Benchmark for C7H5KO5S (P-1)

### Volume
| source | value | notes |
|---|---|---|
| r²SCAN+rVV10 | 10.91 Å³/atom | calculated |
| measured | 11.54 Å³/atom | 293 K, diffraction |